First-principles data

With PET-OMAD-S+D3(BJ) (machine-learned potential), we obtain for B5P2As2Sb (space group No. 119) an elastic constant C44 of 124.9 GPa, a Poisson's ratio (Hill average) of 0.200, a Vickers hardness (empirical estimate) of 16.08 GPa, a longitudinal speed of sound in a polycrystal of 7.632 km/s, a transverse speed of sound in a polycrystal of 4.673 km/s and an elastic Debye temperature of 649.9 K. With GGA-PBEsol, we obtain for cubic perovskite strontium zirconate (P = 3 GPa) (remark: without LO-TO splitting) a highest zone-center phonon of 595 cm⁻¹. Calculations on Sc2YN3 (space group No. 164) (biaxially strained by -2.4% in the (0001) plane, cell otherwise fixed) with GGA-PBE yield a lowest optical phonon at the zone centre (negative if imaginary) of 155.3 cm⁻¹. Calculations on HfSSe (space group P2/m) (-3% biaxial strain in the (100) plane) with PBE+D3(BJ) yield a longest distance from Se to its first shell of neighbours of 2.639 Å and a strain normal to the (100) plane of 1.026 %. With r²SCAN, we obtain for Cu3NiPt2 (space group No. 164) a magnetic moment of 0.2 μB per atom. With PW91, we obtain for tantalum nitride (TaN) (space group No. 186) (remark: doubtful: it includes the strain energy of another functional's geometry) an energy relative to the P-62m structure of 412.0 meV/atom. Calculations on copper diphosphide (CuP2) (space group No. 14) (+0.5% isotropic strain within the (010) plane) with SevenNet-l3i5+D3(BJ) (machine-learned potential) yield a volume of 15 Å³ per atom. As measured, unstrained CuP2 (P21/c) has a volume of 16.14 Å³/atom (diffraction). Calculations on WSSe (space group P-3m1) (-1.5% uniaxial strain along [11-20]) with PBE+D3(BJ) yield a mean transverse strain of 0.239 %. Calculations on PdCaF6 (space group No. 148) (-3% isotropic strain within the (0001) plane) with GGA-PBEsol yield a volume of 14 Å³ per atom. In experiments on unstrained PdCaF6 (R-3), the volume is 14.18 Å³/atom (diffraction). With GGA-PBEsol, we obtain for willemite-II silicon nitride (-1% isotropic strain within the (001) plane) a density of 3.497 g/cm³, a mean distance to the nearest neighbour of 1.741 Å, a shortest distance from Si to its first shell of neighbours of 1.741 Å, a longest distance from Si to its first shell of neighbours of 1.744 Å and a strain normal to the (001) plane of 1.104 %. Experimentally, unstrained Si3N4 (phase not stated) has a density of 3.2 g/cm³ (fiber). With PET-MAD-S 1.6 (machine-learned potential), we obtain for calcium hexaboride (CaB6) (space group No. 221) a volume of 10 Å³ per atom. As measured, it has a volume of 10.21 Å³/atom (diffraction). With r²SCAN, we obtain for Ti8C5 (space group No. 166) (+1% isotropic strain within the (0001) plane) a volume of 13 Å³ per atom. Calculations on a 2D sheet of tin diselenide (SnSe2) with SevenNet-0+D3(BJ) (machine-learned potential) yield a lowest optical phonon at the zone centre (negative if imaginary) of 108.5 cm⁻¹. Calculations on La2LuAlO6 (space group C2/m) with optB88-vdW yield an electron effective mass of 0.84 electron masses. With GGA-PBE, we obtain for CrTi2N3 (space group No. 164) a lattice constant a of 2.999 Å, a lattice constant c of 7.181 Å, a density of 5.633 g/cm³, a mean distance to the nearest neighbour of 2.097 Å, a shortest distance from Ti to its first shell of neighbours of 2.119 Å and a longest distance from Ti to its first shell of neighbours of 2.122 Å. With r²SCAN, we obtain for NbZrHf2O8 (space group No. 38) (sheared by +1.5% between the [001] and [010] axes) (remark: doubtful) a density of states within about 0.4 eV of the Fermi level of 0.303 states/eV per atom. Calculations on silver tantalate (AgTaO3) (space group No. 167) with GGA-PBEsol yield a density of 9.346 g/cm³, a mean distance to the nearest neighbour of 2.066 Å, a lattice constant a of 5.477 Å, a lattice constant c of 13.82 Å and a mean distance from the Ag site to its 6 nearest neighbours of 2.590 Å. In the lab, AgTaO3 (perovskite type) shows a density of 9.244 g/cm³ (X-ray cell volume). With LDA, we obtain for Ge3C (space group No. 115) (remark: without LO-TO splitting) a highest zone-center phonon of 570 cm⁻¹. With LDA, we obtain for Al2GaInP4 (space group No. 160) ([0001] axis strained uniaxially by -0.75%) a calculated band gap of 1.2 eV. Calculations on L21 ZnNi2Ge with r²SCAN yield a formation energy of -0.2 eV per atom. Calculations on silica (SiO2) (space group No. 92) (P = 4 GPa) with GGA-PBEsol yield a lattice constant a of 4.747 Å, a lattice constant c of 6.440 Å, a density of 2.750 g/cm³, a mean distance to the nearest neighbour of 1.619 Å and a shortest distance from Si to another atom of 1.619 Å. Measurements on SiO2 (cristobalite (tetragonal), P41212) at ambient pressure find a = 4.979 Å. Measurements on SiO2 (cristobalite, P41212) at ambient pressure find a density of 2.26 g/cm³ (X-ray density, phase in fly ash sintered at 1200 C, X-ray diffraction). With MACE-MPA-0+D3(BJ) (machine-learned potential), we obtain for tetragonal barium titanate (+2% isotropic strain within the (110) plane) a volume of 13 Å³ per atom. Measurements on unstrained BaTiO3 (P4mm) find a volume of 12.86 Å³/atom (diffraction). With PBE+U, we obtain for Ba4CaV5O15 (space group P4/m) a calculated gap between filled and empty bands at the mesh's k-points, which can be wider than the band gap (0 if under 0.1 eV) of 0.12 eV. With GGA-PBE, we obtain for NbTaLi2O6 (space group No. 8) a hole mass (harmonic mean over directions) of 1.701 m_e.